We ran WC on LiCrSe2 [P-3m1] and found that its magnetic moment per atom is 0.75 μB per atom.
When Rh2CoPtAl4 [R-3m] (+1% biaxial strain in the (0001) plane) is calculated with GGA-PBEsol, the ε⊥ (normal to the (0001) plane) is -0.654 %.
When Ag2CuAl4 [R3m] (biaxial ε∥ = -2%, (0001) plane) is calculated with HSE, the strain-induced change in total energy is 7.716 meV per atom and the mean in-plane normal stress in the tension-positive convention is -3.908 GPa.
We ran MACE-MPA-0 (machine-learned potential) on FeCd2Al3Ga3 [P-62m] (remark: without LO-TO splitting) and found that its highest Γ-point phonon frequency is 254 cm⁻¹.
When HfCrAl6 [P4/mmm] (FM configuration) is calculated with r²SCAN, the magnetic moment per atom is 0.29 μB per atom.
We ran PET-OMat-S (machine-learned potential) on HfMnRhFe [F-43m] and found that its lowest q = 0 optical phonon frequency ν_opt (minus sign if imaginary) is 166.4 cm⁻¹.
We ran PET-MAD-S 1.6 (machine-learned potential) on YScS [P4/nmm] and found that its formation energy from the elements is -1.24 eV/atom.
We ran evGW0@PBEsol on ZrPt2Se6 [C2/m] (-2.4% biaxial strain in the (001) plane) and found that its calculated band gap is 1.02 eV.
We ran GGA-PBEsol on PtCoPb2O6 [R-3] (remark: doubtful) and found that its formation energy from the elements is -0.88 eV/atom.
We ran TPSS on Ti2InGa [P4/mmm] and found that its formation energy from the elements is -0.38 eV/atom.
We ran rev-vdW-DF2 on Sn2HfPbO6 [R3] and found that its me* is 1.89 m_e.
We ran r²SCAN on AgLi2LaBi2 [P-3m1] and found that its atomic volume is 24.5 Å³/atom.
When orthorhombic potassium aluminate (biaxial ε∥ = +0.8%, (001) plane) is calculated with GGA-PBEsol (remark: without LO-TO splitting), the highest Γ-point phonon frequency is 891 cm⁻¹.
When ordered PbS0.4Se0.2Te0.4 [C2/m] is calculated with GGA-PBEsol (remark: doubtful), the me* is 0.12 m_e.
When Pr2HfN2S2 [I4/mmm] is calculated with MACE-MPA-0 (machine-learned potential), the c44 is 35.71 GPa, the Poisson's ratio from the Hill-averaged bulk and shear moduli is 0.267, the longitudinal wave speed cL in a polycrystal is 5.089 km/s, the transverse acoustic velocity vT in polycrystalline form is 2.869 km/s and the Debye temperature (elastic) is 359.9 K.
When HfTa2VC3 [R3m] (biaxial ε∥ = -1%, (0001) plane) is calculated with MACE-MPA-0 (machine-learned potential), the atomic volume is 11.9 Å³/atom.
When Ga2Al3B3P8 [P-6m2] is calculated with rVV10, the DOS within ~0.4 eV of EF is 0.334 states/eV per atom.
We ran SevenNet-l3i5 (machine-learned potential) on NbMo2Mn6Si3 [C2/m] (remark: without LO-TO splitting) and found that its highest Γ-point phonon frequency is 368 cm⁻¹.
When ordered Mg0.2Hg0.2Zn0.6Se [Imm2] is calculated with rSCAN, the directional harmonic mean hole mass ⟨1/mh*⟩⁻¹ is 0.339 m_e.
We ran GGA-PBEsol on silver aluminum selenide [Amm2] and found that its DOS within ~0.4 eV of EF is 0.176 states/eV per atom.
When Pb3GeO8 [P2] (-4.5% biaxial strain in (001), no Poisson relaxation) is calculated with PET-OMat-S (machine-learned potential), the strain-induced change in total energy is 51.89 meV per atom and the mean in-plane normal stress in the tension-positive convention is -15.85 GPa.
In the lab, unstrained Sr2Zn2As3 (C2/m) shows a volume of 23.86 Å³/atom (173 K, diffraction). When Sr2Zn2As3 [C2/m] (-2.4% biaxial strain in the (001) plane) is calculated with GGA-PBEsol, the atomic volume is 22.6 Å³/atom.
We ran HSE on Co2PdPtNi5 [P-1] (100% unlike-species pairs, P-1 ordering) and found that its magnetic moment per atom is 1.02 μB per atom.
When TaW6Mo [P4/mmm] is calculated with GGA-PBEsol, the bulk modulus B0 is 306 GPa.
When unstrained GeS2 (I-42d) is measured, the volume is 22.88 Å³/atom (diffraction). We ran r²SCAN on germanium disulfide [I-42d] (under uniaxial strain of -1.5% in the [001] direction) and found that its atomic volume is 24.3 Å³/atom.
When Rb2Sn3Te5 [C2/m] is calculated with HISS, the atomic volume is 39.5 Å³/atom.
When Nb4Ta3Mo2 [P-3m1] is calculated with MACE-MPA-0 (machine-learned potential) (remark: without LO-TO splitting), the highest Γ-point phonon frequency is 212 cm⁻¹.
We ran HSE06+D3(BJ) on C10H18Br2N4S2Sn [P-1] (under uniaxial strain of +2.4% in the [010] direction) (remark: doubtful: the cells may differ in a second way, such as a distortion that only some of them made, so their differences needn't come from the stated change) and found that its calculated Eg (direct) is 4.638 eV.
We ran PET-MAD-S 1.6 (machine-learned potential) on VMoN2 [Pmm2] and found that its formation energy from the elements is -0.94 eV/atom.
When ZrTa2WC4 [C2/m] is calculated with SevenNet-l3i5 (machine-learned potential), the shear modulus (VRH average) is 128.1 GPa, the E_VRH is 331.7 GPa, the Poisson's ratio from the Hill-averaged bulk and shear moduli is 0.295, the longitudinal wave speed cL in a polycrystal is 5.984 km/s, the transverse acoustic velocity vT in polycrystalline form is 3.227 km/s and the Debye temperature (elastic) is 474.3 K.
When SrV2MoO8 [C2/m] (biaxial ε∥ = -2.25%, (010) plane) is calculated with PBEsol+DMFT, the largest local d moment surviving at long times in the paramagnet is 1.417 μB and the largest instantaneous d-shell moment m_inst is 1.972 μB.
We ran LDA on TaSn4S6Se4 [P3m1] and found that its DOS within ~0.4 eV of EF is 0.189 states/eV per atom.